DFT results

compound	symmetry	system	method	remark	result	measured
Ca6SnO8	Fm-3m	Fe substituting for Sn, 1 in 4	RS-DDH	-	calculated highest occupied to lowest unoccupied eigenvalue gap 3.845 eV; total spin magnetic moment of the cell 2 μ_B; largest local spin magnetic moment μ_spin 2.193 μ_B	-
Pd5BiAs	P4/mmm, no. 123	-	v2-sregTM	-	DOS within ~0.4 eV of E_F 0.529 states/eV per atom	-
Hf3TiS5Se3	Cm, no. 8	2D sheet, 2 layers	r²SCAN+D3(BJ)	doubtful	E_vac − E_CBM 5.5 eV	-
kesterite Cu2ZnSiS4	I-4, no. 82	-	PET-MAD-S 1.6+D3(BJ) (machine-learned potential)	-	volume per atom 18 Å³/atom	Cu2ZnSiS4 (Pmn21): volume 18.26 Å³/atom (296 K, diffraction)
CaI2	R-3m	sheet, 2 layers	PBEsol+D3(BJ)	-	E_vac − E_CBM 2.9 eV	-
Pt2CuAl	Pmmm	neutral Al vacancy, 32-atom cell	DFT (PBEsol)	-	DOS within ~0.4 eV of E_F 0.322 states/eV per atom	-
(001)-oriented EuHfS3 surface	Pnma, no. 62	12.9 Å film	hybrid DFT (HSE06)	-	E_vac − E_VBM 5.3 eV	-
SbVO4	I41md	neutral O vacancy (next to 1 Sb and 2 V), 24-atom cell	hybrid DFT (HSE06)	-	calculated width of the largest electronic gap close to E_F 1.978 eV; calculated highest occupied to lowest unoccupied eigenvalue gap 1.978 eV; total spin magnetic moment of the cell 8 μ_B; largest local spin magnetic moment μ_spin 1.647 μ_B	-
(100)-oriented GaAl2P2Sb surface	I-4m2, no. 119	4.0 Å film	DFT (r2SCAN)	-	avg. NN distance r_NN 2.338 angstrom; slab thickness d between the centres of the outermost atoms 5.468 angstrom; minimum nearest-neighbour distance 2.270 angstrom	-
(100)-oriented BaSr2Pd2 surface	Cmc2_1, no. 36	4.5 Å film	DFT-LDA	-	calculated VBM–CBM gap 0.0 eV	-
Ca2Pt4CuSi3	P-4m2, no. 115	-	r²SCAN+SOC	-	DOS within ~0.4 eV of E_F 0.487 states/eV per atom	-
SrRhGa3	I4mm, no. 107	-	DFT (r2SCAN)	-	DOS within ~0.2 eV of E_F 0.496 states/eV per atom	-